Zn₉Ge₈Ta₂O₃₀ (R3) by an optimally tuned hybrid with spin-orbit coupling -> computed energy band gap 4.82 eV
Rh4CuIn5 (P4/m) by HSE -> computed energy band gap 0.00 eV
alpha-BaSn(PO₄)₂ by HSE -> computed energy band gap 5.95 eV; vs experiment: optical gap 3.65 eV (UV absorption edge, UV-Vis absorption)
Zn(NH₂)F (Pmm2) by HSE -> computed energy band gap 4.64 eV
KBa6GdZr2Ti6O24 (Cm) by HSE -> computed energy band gap 3.87 eV
alpha-PbO2-type tin dioxide (Pbcn) by DD-r2SCANH with spin-orbit coupling -> computed energy band gap 4.20 eV; vs experiment: SnO2 (Pbcn): band gap 3.74 eV (film, optical transmission)
Cu₃Be₂B₃Te₈ (P222₁) by HSE -> computed energy band gap 1.87 eV
Th₇Co₄Ge₂Si₇ (Cmmm) by r²SCAN -> computed energy band gap 0.00 eV
LaP (P63/mmc) by HSE -> computed energy band gap 0.30 eV
TiO₂ (titanium dioxide) (Pmmm) by HSE -> computed energy band gap 2.46 eV; vs experiment: TiO2 (phase not stated): band gap 3.2 eV (pure)
KYZrO4 (Pmc21) by HSE -> computed energy band gap 5.50 eV
PtHfO₄ (Cmmm) by HSE -> computed energy band gap 2.21 eV
GdAlO₃ (gadolinium aluminate) (Pnma) by HSE -> computed energy band gap 5.17 eV; vs experiment: GdAlO3 (orthorhombic, Pnma): band gap 6.7 eV (film, IPE and XPS)
Gd₁₂Mg₃Al₁₀Si₆O₄₈ (P1) by HSE -> computed energy band gap 4.92 eV
Cu₄SiP₁₁ (P-4) by r²SCAN -> computed energy band gap 0.00 eV
La3CoSi3I (R3m) by r²SCAN -> computed energy band gap 0.00 eV
Hf3Ti12WO32 (P1) by HSE -> computed energy band gap 1.51 eV
Hf2ZnSbAs2 (P-4m2) by LDA -> computed energy band gap 0.00 eV
LiPaO₃ (R-3c) by HSE -> computed energy band gap 5.17 eV
Mg₃Pd₄P (P4/nmm) by r²SCAN -> computed energy band gap 0.00 eV
CaCu2GeS4 (I-42m) by r2SCANh -> computed energy band gap 2.36 eV
stannite copper zinc silicon sulfide by HSE06 with spin-orbit coupling -> computed energy band gap 2.53 eV; vs experiment: Cu2ZnSiS4 (orthorhombic, wurtzite-derived, Pmn21): band gap 3.04 eV
ZnMn₂O₃ (C2/m) by HSE -> computed energy band gap 1.82 eV
TlBiS₂ (thallium bismuth sulfide) (R-3m) by HSE06 with spin-orbit coupling -> computed energy band gap 0.27 eV; vs experiment: band gap 0.4 eV